First-principles data

Measurements on HfTiO4 (orthorhombic alpha-PbO2 type, disordered, Pbcn) find a formation enthalpy of -3.513 eV/atom (powder, 298 K, oxide-melt solution calorimetry with tabulated oxide enthalpies). Calculations on monoclinic HfTiO₄ (hafnium titanate) (space group P2₁/m, no. 11) with MACE-MPA-0 (machine-learned potential) yield a formation energy from the elements of -3.39 eV atom⁻¹.

With PET-OMat-S+D3(BJ) (machine-learned potential), we obtain for monoclinic Al₃InGa₂Se₄S₂ (space group Cm, no. 8) a formation energy from the elements of -0.65 eV atom⁻¹.

Calculations on rhombohedral ZnSiN₂ (zinc silicon nitride) (space group R3m, no. 160) with MACE-MPA-0 (machine-learned potential) yield a formation energy from the elements of -0.54 eV atom⁻¹.

With PET-OMAD-S (machine-learned potential), we obtain for ZnBi (space group Pbca) a formation energy from the elements of 0.13 eV atom⁻¹.

With RPBE, we obtain for tetragonal CsKH₂F₄ (space group I422, no. 97) a formation energy from the elements of -2.22 eV atom⁻¹.

Calculations on monoclinic MgCd₂C₃N₆ (space group C2/m, no. 12) with rVV10 (remark: doubtful: it includes the strain energy of another functional's geometry) yield a formation energy from the elements of -0.25 eV atom⁻¹.

Calculations on Be3Zn3S4Se2 (space group Cm) with SevenNet-0 (machine-learned potential) yield a formation energy from the elements of -0.85 eV atom⁻¹.

In experiments on BN (hexagonal, P63/mmc), the formation enthalpy is -254.4 kJ/mol (298 K). With r2SCAN, we obtain for hexagonal BN (boron nitride) (space group P6̄m2, no. 187) (remark: doubtful: it includes the strain energy of another functional's geometry) a formation energy from the elements of -1.42 eV atom⁻¹.

With PBEsol, we obtain for orthorhombic MgCd₃O₄ (space group Amm2, no. 38) a formation energy from the elements of -1.40 eV atom⁻¹.

Calculations on orthorhombic InGaN₂ (space group Pmn2₁, no. 31) with RPBE (remark: doubtful: it includes the strain energy of another functional's geometry) yield a formation energy from the elements of -0.09 eV atom⁻¹.

With r2SCAN, we obtain for monoclinic Pd₄SnPbGe₂ (space group Cc, no. 9) (remark: doubtful: it includes the strain energy of another functional's geometry) a formation energy from the elements of -0.41 eV atom⁻¹.

Calculations on cubic Sn₅Si₃ (space group P4̄3m, no. 215) with PBEsol yield a formation energy from the elements of 0.13 eV atom⁻¹.

Calculations on a 2D form of monoclinic HfZrSe₄ (space group C2/m, no. 12) (1-layer slab) with rev-vdW-DF2 (remark: doubtful: it includes the strain energy of another functional's geometry) yield a formation energy from the elements of -1.29 eV atom⁻¹.

Calculations on orthorhombic PtPdSi₂ (space group Pmc2₁, no. 26) with PBEsol (remark: doubtful: it includes the strain energy of another functional's geometry) yield a formation energy from the elements of -0.64 eV atom⁻¹.

With PBE, we obtain for rhombohedral In₅AsSb₄ (space group R3m, no. 160) a formation energy from the elements of -0.13 eV atom⁻¹.

Calculations on monoclinic NbWS₄ (space group Cm, no. 8) with PBEsol (remark: doubtful: it includes the strain energy of another functional's geometry) yield a formation energy from the elements of -1.03 eV atom⁻¹.

As measured, Co2MnGa (Fm-3m) has a formation enthalpy of -120 kJ/mol (powder, 298 K, high-temperature direct synthesis calorimetry). Calculations on full-Heusler Co₂MnGa with PBE (remark: doubtful) yield a formation energy from the elements of -0.20 eV atom⁻¹.

Calculations on MgAg3 (space group I4/mmm) with revPBE+D3(BJ) (remark: doubtful: it includes the strain energy of another functional's geometry) yield a formation energy from the elements of -0.18 eV atom⁻¹.

Calculations on triclinic TiVMo₂O₈ (space group P1̄, no. 2) with r2SCAN+rVV10 (remark: doubtful: it includes the strain energy of another functional's geometry) yield a formation energy from the elements of -2.51 eV atom⁻¹.

Calculations on orthorhombic Sc₂TaNbN₄O₂ (space group Amm2, no. 38) with PBE yield a formation energy from the elements of -1.87 eV atom⁻¹.

With SevenNet-l3i5+D3(BJ) (machine-learned potential), we obtain for trigonal Hf₄SeS₇ (space group P3m1, no. 156) a formation energy from the elements of -1.66 eV atom⁻¹.

With LDA, we obtain for a sheet of Sn3PtS2Se6 a formation energy from the elements of -0.35 eV atom⁻¹.

With PBE, we obtain for tetragonal Mn₂NiAg (space group P4/mmm, no. 123) a formation energy from the elements of 0.12 eV atom⁻¹.

With LDA, we obtain for In4Te2SeS (space group Cm) (remark: doubtful: it includes the strain energy of another functional's geometry) a formation energy from the elements of -0.37 eV atom⁻¹.

Calculations on cubic Mg₈SiGe₃ (space group Pm3̄m, no. 221) with PET-OMat-S (machine-learned potential) yield a formation energy from the elements of -0.24 eV atom⁻¹.

With PBE, we obtain for monoclinic Ir₃TeSe₅ (space group Cm, no. 8) a formation energy from the elements of -0.31 eV atom⁻¹.

Calculations on Pb2ZrTiO6 (space group I4mm) with SevenNet-0 (machine-learned potential) yield a formation energy from the elements of -2.40 eV atom⁻¹.

Calculations on ZrMo2O8 (space group P-3m1) with LDA (remark: doubtful: it includes the strain energy of another functional's geometry) yield a formation energy from the elements of -2.59 eV atom⁻¹.

With AM05, we obtain for tetragonal Ti₂AgIn (space group P4mm, no. 99) (remark: doubtful: it includes the strain energy of another functional's geometry) a formation energy from the elements of -0.04 eV atom⁻¹.

Calculations on orthorhombic Ag₂CuSn (space group Pmm2, no. 25) with PBE yield a formation energy from the elements of 0.04 eV atom⁻¹.

With PBE+D3(BJ), we obtain for MgZnSSe (space group I212121) (remark: doubtful: the cell isn't fully relaxed) a formation energy from the elements of -1.02 eV atom⁻¹.

Calculations on hexagonal Zr₆GaTe₂ (space group P6̄2m, no. 189) with r2SCAN yield a formation energy from the elements of -0.70 eV atom⁻¹.